Within G0W0@r²SCAN, KBaAs (P63/mmc) (start: r²SCAN) is found to have a minimum over k of E_c(k) − E_v(k) in r2SCAN-based G0W0 of 1.53 eV and a r2SCAN-based G0W0 direct–fundamental gap difference of 0.12 eV.
Within G0W0@r²SCAN, MgIn2Se4 (C2/m) (start: r²SCAN) is found to have a minimum over k of E_c(k) − E_v(k) in r2SCAN-based G0W0 of 2.53 eV and a r2SCAN-based G0W0 direct–fundamental gap difference of 0.15 eV.
Within G0W0@r²SCAN, matlockite-type YOCl (start: r²SCAN) is found to have a minimum over k of E_c(k) − E_v(k) in r2SCAN-based G0W0 of 7.32 eV and a r2SCAN-based G0W0 direct–fundamental gap difference of 0.03 eV.
Within G0W0@r²SCAN, Y2SeS2 (Fddd) (start: r²SCAN) is found to have a minimum over k of E_c(k) − E_v(k) in r2SCAN-based G0W0 of 3.00 eV and a r2SCAN-based G0W0 direct–fundamental gap difference of 0.04 eV.
GeHCl3 (Pnma) (start: r²SCAN) was studied in G0W0@r²SCAN, where its minimum over k of E_c(k) − E_v(k) in r2SCAN-based G0W0 equals 8.25 eV and its r2SCAN-based G0W0 direct–fundamental gap difference equals 0.06 eV.
Ba2ZnWO6 (Fm-3m) (start: r²SCAN) was studied in G0W0@r²SCAN, where its minimum over k of E_c(k) − E_v(k) in r2SCAN-based G0W0 equals 4.85 eV and its r2SCAN-based G0W0 direct–fundamental gap difference equals 0.06 eV.
Measurements on Ca3SiO (Pnma) find a band gap of 0.87 eV (powder, diffuse reflectance). Ca3SiO (Pnma) was studied in G0W0@r²SCAN, where its minimum over k of E_c(k) − E_v(k) in r2SCAN-based G0W0 equals 0.83 eV and its r2SCAN-based G0W0 direct–fundamental gap difference equals 0.00 eV.
Re3Se4Cl (P-1) (start: r²SCAN) was studied in G0W0@r²SCAN, where its minimum over k of E_c(k) − E_v(k) in r2SCAN-based G0W0 equals 2.11 eV and its r2SCAN-based G0W0 direct–fundamental gap difference equals 0.19 eV.
LuHfTaO6 (Pna21) was studied in G0W0@r²SCAN, where its minimum over k of E_c(k) − E_v(k) in r2SCAN-based G0W0 equals 6.44 eV and its r2SCAN-based G0W0 direct–fundamental gap difference equals 0.01 eV.
Within G0W0@r²SCAN, ErZnAsO (P4/nmm) (remark: 4f levels left out) is found to have a minimum over k of E_c(k) − E_v(k) in r2SCAN-based G0W0 of 2.08 eV and a r2SCAN-based G0W0 direct–fundamental gap difference of 0.02 eV.
Within G0W0@r²SCAN, OsSi2P4 (Cmc21) (start: r²SCAN) is found to have a minimum over k of E_c(k) − E_v(k) in r2SCAN-based G0W0 of 1.68 eV and a r2SCAN-based G0W0 direct–fundamental gap difference of 0.09 eV.
When CdIn2S4 (Fd-3m) is measured, the smallest direct gap is 2.5 eV (300 K, reflectivity). spinel CdIn2S4 was studied in G0W0@r²SCAN, where its minimum over k of E_c(k) − E_v(k) in r2SCAN-based G0W0 equals 2.65 eV and its r2SCAN-based G0W0 direct–fundamental gap difference equals 0.15 eV.
Within G0W0@r²SCAN, CsRbCaSi4 (P21/m) (start: r²SCAN) is found to have a minimum over k of E_c(k) − E_v(k) in r2SCAN-based G0W0 of 2.63 eV and a r2SCAN-based G0W0 direct–fundamental gap difference of 0.12 eV.
RbInH2 (Cmcm) (start: r²SCAN) was studied in G0W0@r²SCAN, where its minimum over k of E_c(k) − E_v(k) in r2SCAN-based G0W0 equals 1.99 eV and its r2SCAN-based G0W0 direct–fundamental gap difference equals 0.02 eV.
Within G0W0@r²SCAN, Cs2ThCl6 (Fm-3m) (start: r²SCAN) is found to have a minimum over k of E_c(k) − E_v(k) in r2SCAN-based G0W0 of 8.03 eV and a r2SCAN-based G0W0 direct–fundamental gap difference of 0.00 eV.
NaLaO2 (I41/amd) (start: r²SCAN) was studied in G0W0@r²SCAN, where its minimum over k of E_c(k) − E_v(k) in r2SCAN-based G0W0 equals 5.19 eV and its r2SCAN-based G0W0 direct–fundamental gap difference equals 0.00 eV.